Calculations on lithium silver sulfide (Li$_5$AgS$_3$) (space group Imm2) with r²SCANh yield a calculated energy gap of 3.7 eV.
Calculations on cesium thallium oxide (CsTlO) (space group C2/m) with HSE06 yield a calculated energy gap of 2.2 eV.
With HSE06, we obtain for mercury cadmium fluoride (HgCd$_2$F$_6$) (space group P$\bar{3}$m1) a calculated energy gap of 3.9 eV.
Calculations on lithium manganese osmium oxide (Li$_2$MnOsO$_6$) (space group R3) with r2SCAN yield a calculated energy gap of 0.0 eV.
With HSEsol, we obtain for gallium tantalum oxide (GaTaO$_4$) (space group I4$_1$md) a calculated energy gap of 4.0 eV. In the lab, GaTaO4 (P2/c) shows a band gap of 4.61 eV (powder, diffuse reflectance).
With PBE, we obtain for GdScO3 (space group Pnma) a calculated energy gap of 3.3 eV.
With GW (G0W0 from r²SCAN), we obtain for wurtzite GaP (space group P63mc) a calculated energy gap of 2.3 eV. Experiment gives GaP (P63mc) a band gap of 2.19 eV (nanostructure, film, 10 K, photoluminescence excitation).
With HSE06, we obtain for Rb$_5$I$_3$BrCl (space group Imm2) a calculated energy gap of 4.9 eV.